C5H4CdN10 (P-1): calculated and measured properties

Volume
- calculated, r²SCAN+rVV10: 11.11 Å³/atom
- experiment: 11.78 Å³/atom (298 K, diffraction)